SevenNet-0 (machine-learned potential) predicts that Co7Fe3 (space group Amm2) has a lowest Γ-point phonon frequency excluding acoustic modes (imaginary reported as negative) of 63.55 cm^-1.
r²SCAN predicts that TiAs (space group P63/mmc) (started as P63/mmc) has a theoretical bandgap of 0.0 eV.
GGA-PBE predicts that ZnMoCs2F6 (space group Fm-3m) has a mass per unit volume of 3.752 g cm⁻³, a mean NN distance of 2.382 Å, an a of 9.858 Å and an average distance from the Zn site to its 6 nearest neighbors of 2.953 Å.
GGA-PBEsol gives cubic perovskite PbCsF3 a B0 of 45 GPa.
CHGNet 0.3.0 (machine-learned potential) gives Ni3Co4Fe7 (space group P4/mmm) (-1.5% [001] uniaxial strain) an average volume per atom of 11 Å³ per atom.
RPBE gives InB2Sb2As (space group Imm2) a theoretical bandgap of 0.4 eV.
GGA-PBEsol gives MnK2S2 (space group Ibam) (+1.6% [100] uniaxial strain) an a of 6.896 Å, a unit cell dimension b of 12.43 Å, a c-axis lattice parameter of 6.148 Å, a mass per unit volume of 2.486 g cm⁻³, a mean NN distance of 2.696 Å and a minimum first-shell distance around S of 2.407 Å. In the lab, MnK2S2 (Ibam) shows a = 6.932, b = 12.636, c = 6.179 Å (diffraction, on the paper's own axes).
MACE-MPA-0 (machine-learned potential) gives CoFe (space group P-6m2) an average volume per atom of 12 Å³ per atom. Measurements on CoFe (Pm-3m) find a volume of 11.66 Å³/atom (diffraction).
LDA gives Mo2S3Te (space group Imm2) (+0.75% (010) biaxial strain) a theoretical direct band gap of 0.578 eV.
GGA-PBE predicts that Hf3Mg2Ba3As10 (space group Amm2) (in the Ba3Mg2Hf3Sb10 lattice) has a mean NN distance of 2.723 Å and a mean radius of the first coordination shell around the arsenic site of 3.067 Å.
LDA predicts that SnSi3 (space group R3m) (+1.5% (0001) biaxial strain) has an average volume per atom of 24 Å³ per atom.
MACE-MPA-0 (machine-learned potential) gives Fe (space group I4/mmm) ((001) in-plane biaxial strain of +2.4%, no out-of-plane cell relaxation) (remark: doubtful) an elastic strain energy of 2.606 meV/atom and a mean in-plane stress σ∥ (positive = tensile) of 1.099 GPa.